[r2SCAN+D3(BJ)] La3Ge2N3O4 (I-4m2) (remark: doubtful: it includes the strain energy of another functional's geometry): formation energy = -2.06 eV per atom
[rVV10] O₈Pb₃Sn₅ (P4mm): formation energy = -1.36 eV per atom
[GGA-PBE] BiInLaRh₂ (I4mm) (remark: doubtful: it includes the strain energy of another functional's geometry): formation energy = -0.40 eV per atom
[GGA-PBEsol] cesium sodium lanthanum chloride (P4/mmm): formation energy = -2.16 eV per atom; vs observed: Cs2NaLaCl6 (ideal cryolite (elpasolite), cubic, Fm-3m): formation enthalpy = -2391 kJ/mol, or -2.478 eV/atom (single crystal, 298 K, solution calorimetry with thermochemical cycle)
[PBE+D3] Ga₂Te₅Zn₂ (P3̄m1) (remark: doubtful: it includes the strain energy of another functional's geometry): formation energy = -0.19 eV per atom
[GGA-PBEsol] Sr2TiRuO6 (P4/mmm): formation energy = -2.62 eV per atom
[rev-vdW-DF2] Br₄InNa (R3̄m): formation energy = -1.13 eV per atom
[GGA-PBE] Al₂BiSb (Pm), Pm chemical order, 56% hetero-pairs (remark: doubtful: it includes the strain energy of another functional's geometry): formation energy = -0.04 eV per atom
[DFT-LDA] ordered CdSe₀.₅Te₀.₅ (C222), C222 configuration (remark: doubtful: it includes the strain energy of another functional's geometry): formation energy = -0.42 eV per atom
[GGA-PBEsol] AlGa₂Sb₃ (Cm), Cm configuration: formation energy = -0.13 eV per atom
[PBE+D3] Mg₂O₃Zn (C2/m) (remark: doubtful: it includes the strain energy of another functional's geometry): formation energy = -2.30 eV per atom
[rVV10] Bi₂GeSeTe₃ (R3m) (remark: doubtful: it includes the strain energy of another functional's geometry): formation energy = -0.02 eV per atom
[GGA-PBE] AuNi₇ (P4/mmm): formation energy = 0.06 eV per atom
[GGA-PBEsol] HfO₆PbTi₂ (P4/mmm): formation energy = -2.47 eV per atom
[DFT-LDA] Ge₂PdW (P2₁): formation energy = -0.11 eV per atom
[rev-vdW-DF2] ordered HfSe₀.₇₅S₁.₂₅ (Cm), Cm chemical order, 58% hetero-pairs (remark: doubtful: it includes the strain energy of another functional's geometry): formation energy = -1.66 eV per atom
[GGA-PBE] As₂In₅P₂Sb (I4̄m2) (remark: doubtful: it includes the strain energy of another functional's geometry): formation energy = -0.17 eV per atom
[DFT-LDA] HfO₆SnSr₂ (Fm3̄m): formation energy = -3.22 eV per atom
[GGA-PBEsol] Sr2IrSnO6 (P4/mmm): formation energy = -1.94 eV per atom
[PET-MAD-S 1.6 (machine-learned potential)] B₁₂PbSi (P4/mmm): formation energy = 0.30 eV per atom
[r²SCAN] Al₃In₂N₈Sc₃ (Cm): formation energy = -1.23 eV per atom
[PBE+U] CuMnO₄Sb (Pnma): formation energy = -1.49 eV per atom
[rev-vdW-DF2] ordered PbS₀.₅Se₀.₅ (P4/mmm): formation energy = -0.61 eV per atom
[PET-OMat-S (machine-learned potential)] C₄ErTi (Pmmm): formation energy = 0.12 eV per atom